r²SCAN+D3(BJ) predicts that C17H10N5O8Se4 [P-1, #2] (same cell size and shape as C17H10N5O8S4) has a calculated electronic band gap of 0.94 eV. r²SCAN+D3(BJ) predicts that Zr2TiSe3Te3 [P3m1, #156] (pressurized to 4.5 GPa) has a calculated electronic band gap of 0.00 eV. r²SCAN+SOC gives La4SbTe3 [Cmmm, #65] a calculated electronic band gap of 0.00 eV. Measurements on GaAs0.75Sb0.25 (alloy, F-43m) find a band gap of 1.08 eV (film, 300 K, photoemission). Hartree-Fock gives Ga4As3Sb [P-4m2, #115] a calculated electronic band gap of 6.73 eV. v2-sregTM predicts that NbV7B8 [C2, #5] (biaxially strained by +3% in the (001) plane) has a calculated electronic band gap of 0.00 eV. HSE06+D3(BJ) gives C14H16Cl2N2O6 [P-1, #2] (pressurized to 8 GPa) a calculated electronic band gap of 2.30 eV. evGW0@r²SCAN gives Ba3SnO5 [P-43m, #215] a calculated electronic band gap of 2.92 eV. DFT (LDA) gives Cr2S3Se [P3m1, #156] a calculated electronic band gap of 0.20 eV. DFT-PBEsol predicts that Pt2SnGeSe2 [P21, #4] (biaxially strained by -4.5% in the (001) plane) has a calculated electronic band gap of 0.30 eV. Experimentally, unstrained GaTaO4 (P2/c) has a band gap of 4.61 eV (powder, diffuse reflectance). hybrid DFT (HSE06) gives wolframite-type GaTaO4 (biaxially strained by +2% in the (001) plane) a calculated electronic band gap of 5.16 eV. DFT-PBEsol gives In5GaP3Sb3 [P3m1, #156] a calculated electronic band gap of 0.00 eV. DFT-PBEsol predicts that Ni3B2 [Immm, #71] (uniaxial [001] strain of +1%) has a calculated electronic band gap of 0.00 eV. As measured, unstrained SiO2 (quartz, P3121) has a band gap of 9.0 eV (approximate). GLLB-SC gives quartz (SiO2) [P3221, #154] ([0001], [11-20] shear strain component = +3%) a calculated electronic band gap of 9.83 eV. MN12-SX gives Bi3NbO7 [C2221, #20] a calculated electronic band gap of 3.25 eV. DFT-PBEsol gives FeCoAl4O8 [F-43m, #216] (remark: not the ground state) a calculated electronic band gap of 0.00 eV. hybrid DFT (HSE06) gives CdMgSe2 [Cmc21] a calculated electronic band gap of 1.46 eV. LDA (VWN) gives Sc4Ir3RhPt4Zn4 [P-43m, #215] a calculated electronic band gap of 0.00 eV. WC predicts that HfFe2 [Fd-3m] (spins parallel) has a calculated electronic band gap of 0.00 eV. DFT (r2SCAN) predicts that Pb3SnSe4 [I-42m, #121] has a calculated electronic band gap of 0.00 eV. hybrid DFT (HSE06) predicts that Hf3VS2Se6 [P3m1, #156] has a calculated electronic band gap of 0.00 eV. hybrid DFT (HSE06) gives Zr2Mo3WO16 [P1, #1] (biaxially strained by -0.5% in the (001) plane) a calculated electronic band gap of 4.43 eV. hybrid DFT (HSE06) predicts that Rb4ZnCdGeSn [Cm] (Cm order with 67% unlike pairs) has a calculated electronic band gap of 0.82 eV. HSE12s+SOC predicts that Zr2AuNiCu2In2 [P-4m2] has a calculated electronic band gap of 0.00 eV. DD-r²SCANH gives KNaTl2Cl8 [I-4, #82] (uniaxial [100] strain of -3%) a calculated electronic band gap of 4.79 eV. hybrid DFT (HSE06) gives Sr2Hg2InGa5 [C2] a calculated electronic band gap of 0.00 eV. r²SCAN-L predicts that AgC2N3 [Pnma] (-3% biaxial strain in the (001) plane) has a calculated electronic band gap of 3.46 eV. hybrid DFT (HSE06) predicts that Sc3GaAl4N8 [Cm] (-1% biaxial strain in the (010) plane) has a calculated electronic band gap of 4.51 eV. In the lab, AgAlS2 (I-42d) shows a band gap of 3.19 eV (single crystal, 300 K, thermoreflectance). hybrid DFT (HSE06) gives AgAlS2 [Aem2, #39] a calculated electronic band gap of 1.79 eV. HSE03 predicts that In2Al2PAs3 [Cmm2, #35] (biaxially strained by -1.5% in the (001) plane) has a calculated electronic band gap of 1.57 eV. In the lab, MnTe (zincblende, F-43m) shows a band gap of 3.18 eV (film, 10 K). MS-PBEl predicts that MnTe [F-43m, #216] (biaxially strained by -1.5% in the (111) plane) (remark: doubtful: so small a gap may close between the k-points) has a calculated electronic band gap of 0.07 eV. DFT (r2SCAN) predicts that CuAg5Sn2 [Pm, #6] has a calculated electronic band gap of 0.00 eV. hybrid DFT (HSE06) predicts that Zr2Fe8SiGe3 [Amm2, #38] (spins antiparallel between neighbouring (100) planes) has a calculated electronic band gap of 0.00 eV.